Simulation summary

delta′-Ti2N (ε_biax = -3% in the (100) plane) was studied in AM05, where its volume per atom equals 11.8 Å3/atom. Experiment gives unstrained Ti2N (I41/amd) a volume of 12.58 Å³/atom (diffraction). Within SevenNet-l3i5 (machine-learned potential), BaIrF6 in R-3m (ε_biax = -1.5% in the (11-20) plane) is found to have a volume per atom of 15.3 Å3/atom. As measured, unstrained BaIrF6 (R-3) has a volume of 14.38 Å³/atom (293 K, diffraction). CsBrF2 in Pnnm (under 4 GPa) was studied in PBEsol, where its volume per atom equals 21.3 Å3/atom. Within PBEsol, LaCuSi in P-6m2 is found to have a volume per atom of 20.6 Å3/atom. When LaCuSi (P63/mmc) is measured, the volume is 21.41 Å³/atom (diffraction). Within PBEsol, CsNaMg2SbAs in Imm2 is found to have a volume per atom of 31.0 Å3/atom. Within PET-OMat-S (machine-learned potential), Sc2AsS in P6_3/mmc is found to have a volume per atom of 19.6 Å3/atom. Li5Pd in P-62m was studied in MACE-MPA-0 (machine-learned potential), where its volume per atom equals 16.3 Å3/atom. Sr3Al2As3P in C2 (uniaxially strained by -1.2% along [100]) was studied in r2SCAN, where its volume per atom equals 26.3 Å3/atom. Within PBEsol+D3(BJ), Ag2CdSiS4 in Pmn2_1 is found to have a volume per atom of 20.7 Å3/atom. CsRbO in F-43m was studied in HSE06, where its volume per atom equals 28.6 Å3/atom. Within PBEsol, ZrTiGe2 in P2/m is found to have a volume per atom of 17.1 Å3/atom. 1T-PtS2 (ε_biax = +3% in the (10-10) plane) was studied in optB88-vdW, where its volume per atom equals 20.0 Å3/atom. In the lab, unstrained PtS2 (P-3m1) shows a volume of 18.26 Å³/atom (diffraction). KCaI2Br in P1 (ε_biax = +3% in the (001) plane) was studied in PBEsol, where its volume per atom equals 41.8 Å3/atom. Within r2SCAN, VCoGe in P6_3/mmc (ε_biax = -2.4% in the (0001) plane) is found to have a volume per atom of 11.9 Å3/atom. B7N5P2 in I-4m2 (under 20 GPa) was studied in PET-OMat-S+D3(BJ) (machine-learned potential), where its volume per atom equals 6.8 Å3/atom. Within vdW-DF2, hexagonal diamond Sn in P63/mmc (-1.5% biaxial strain in the (0001) plane) is found to have a volume per atom of 39.5 Å3/atom. Experimentally, unstrained Sn (I41/amd) has a volume of 27.05 Å³/atom (diffraction). Within SG4, orthorhombic BaSi2 in Pnma (+1.6% biaxial strain in the (010) plane) is found to have a volume per atom of 28.0 Å3/atom. Experimentally, unstrained BaSi2 (Pnma) has a volume of 29.03 Å³/atom (diffraction). Within PET-OMAD-S (machine-learned potential), ε-Fe2N-type V2C is found to have a volume per atom of 10.6 Å3/atom. When V2C (Pbcn) is measured, the volume is 10.99 Å³/atom (diffraction). Within SCAN+rVV10, Mg5InGa in P4/mmm is found to have a volume per atom of 22.0 Å3/atom. Within PBEsol, wurtzite MgSe in P6_3mc (uniaxially strained by +0.75% along [11-20]) is found to have a volume per atom of 26.2 Å3/atom. BaAg2SnS3Se in P1 was studied in PET-MAD-S 1.6 (machine-learned potential), where its volume per atom equals 26.2 Å3/atom. Within HSE06, Pb5S2Se2Te in R3m is found to have a volume per atom of 29.2 Å3/atom. SrFe2O6 in P-31m was studied in SevenNet-l3i5 (machine-learned potential) (remark: not the ground state), where its volume per atom equals 13.0 Å3/atom. LaY3Se8 in Cm was studied in PET-OMAD-S+D3(BJ) (machine-learned potential), where its volume per atom equals 25.4 Å3/atom.